## Ba3SiO in Pnma, temperature: 300
Boltzmann equation in PET-MAD, on a structure that the potential relaxed and DFT didn't results
direction-averaged lattice thermal conductivity at 300 K from the phonon BTE with a machine-learning interatomic potential: 1.29 W/(m·K)
κ<sub>ph</sub> at 300 K along the most thermally conductive direction, from the BTE using a machine learning potential (MLP): 1.45 W/(m·K)
phonon thermal conductivity κ<sub>ph</sub> in the direction where it is lowest, from the Boltzmann equation with an ML potential at 300 K: 1.20 W/(m·K)
max-to-min anisotropy ratio of the phonon thermal conductivity at 300 K from BTE calculations with a machine-learned force field: 1.21
direction-averaged LTC in the isotopically pure limit at 300 K (MLP-based phonon BTE): 1.29 W/(m·K)
mean relative phonon linewidth at 300 K (BTE, machine-learning potential): 5.1 %
observed: thermal conductivity = 1 W/(m K) (polycrystal, 87% dense, 300 K, less the electrons' part, laser flash)

## CdSb<sub>2</sub>Po<sub>2</sub>I<sub>4</sub> in P3m1
HSE06+D3 results
volume: 34.7 Å³/atom